Simulation summary

Li2HOCl in Pnma, +1.2% biaxial strain in the (001) plane by PET-OMAD-S (machine-learned potential) => volume 14.7 Å³ per atom
ordered Ta₀.₅Nb₀.₅N in P6̄ by PET-OMat-S (machine-learned potential) => volume 11.7 Å³ per atom
NbMoN₂ in P3̄m1 by PET-OMat-S (machine-learned potential) => volume 10.6 Å³ per atom
Pd₈Pb₃Si in P6̄m2, at a pressure of 4 GPa by r²SCAN => volume 16.8 Å³ per atom
ordered In₀.₇₅Al₀.₂₅N in C2/m, uniaxial strain ε = +1% along [001] by GFN1-xTB (tight binding) => volume 13.4 Å³ per atom
InGaAl2As3Sb in P21 by PET-MAD-S 1.6 (machine-learned potential) => volume 25.7 Å³ per atom
beta-Ga₂O₃ by GGA-PBEsol => volume 10.7 Å³ per atom [measured: volume = 10.44 Å³/atom (273 K, diffraction)]
Co₂Ni₂SiGe in P3m1 by LDA => volume 10.5 Å³ per atom
Tb2MnNiO6 in P21/c by PBE+U => volume 11.2 Å³ per atom
ordered Sn₂.₅Ge₀.₅C₂ in R3m by rev-vdW-DF2 => volume 18.4 Å³ per atom
AuGaO2 in P4mm by rev-vdW-DF2 => volume 14.5 Å³ per atom
ordered Hf₀.₅Zr₀.₅O₂ in Pmmn by SevenNet-l3i5+D3(BJ) (machine-learned potential) => volume 11.3 Å³ per atom
Ti2MoCN2 in P-3m1, +2.4% uniaxial strain along [1-100] by r²SCAN => volume 10.0 Å³ per atom
ordered Cd₀.₅Zn₀.₅O in P3m1, under biaxial strain of +1.5% in the (101̄0) plane by GGA-PBEsol => volume 14.1 Å³ per atom
Ag₂YPS₄ in C2/m by PET-OMAD-S (machine-learned potential) => volume 18.5 Å³ per atom
rock-salt PbTe by r²SCAN => volume 34.9 Å³ per atom [measured: volume = 33.73 Å³/atom (diffraction)]
fcc Sc by GGA-PBE => volume 24.6 Å³ per atom [measured: volume = 23.41 Å³/atom (diffraction)]
Ba₄SbNbS₈ in C2/m by r²SCAN => volume 27.9 Å³ per atom
HfSnS₄ in C2/c by r²SCAN => volume 24.5 Å³ per atom
rock-salt LaTe in Fm-3m by LDA => volume 31.9 Å³ per atom [measured: volume = 33.11 Å³/atom (diffraction)]
Co₃Fe in Pm3̄m by SCAN => volume 10.9 Å³ per atom
rock-salt GeSe in Fm3̄m by MS2 => volume 21.6 Å³ per atom [measured: GeSe (Pnma): volume = 22.91 Å³/atom (diffraction)]
PbCdTe₂ in P3m1 by PET-OMAD-S+D3(BJ) (machine-learned potential) => volume 38.2 Å³ per atom
quartz (SiO₂) in P3₂21, under biaxial strain of +1% in the (0001) plane by PET-OMAD-S+D3(BJ) (machine-learned potential) => volume 12.6 Å³ per atom [measured: unstrained SiO2 (P3221): volume = 12.56 Å³/atom (298 K, diffraction)]
Mn₃CoCu₂Al₆ in P4/mmm, at a pressure of 5 GPa by GGA-PBEsol => volume 12.1 Å³ per atom
tetragonal BaTiO₃, under biaxial strain of -1.5% in the (100) plane by CHGNet 0.3.0+D3(BJ) (machine-learned potential) => volume 12.9 Å³ per atom [measured: unstrained BaTiO3 (P4mm): volume = 12.85 Å³/atom (diffraction)]
ordered Mg₀.₅Cd₀.₅S in P3m1, uniaxial strain ε = +4.5% along [112̄0] by GGA-PBE => volume 24.7 Å³ per atom
RuAl in R3̄m by GGA-PBEsol => volume 13.8 Å³ per atom [measured: RuAl (Pm-3m): volume = 13.39 Å³/atom (diffraction)]
WSTe in P6̄m2 by LDA => volume 20.4 Å³ per atom
Cu₂H₂OS in Pm, under biaxial strain of +1.6% in the (001) plane by GGA-PBE => volume 11.9 Å³ per atom
CoAg in P6̄m2, uniaxial strain ε = -1.2% along [112̄0] by EAM (force field) => volume 14.2 Å³ per atom
Ba₂HgFeS₄ in P4/mmm, under biaxial strain of -1% in the (110) plane by SevenNet-l3i5 (machine-learned potential) => volume 29.3 Å³ per atom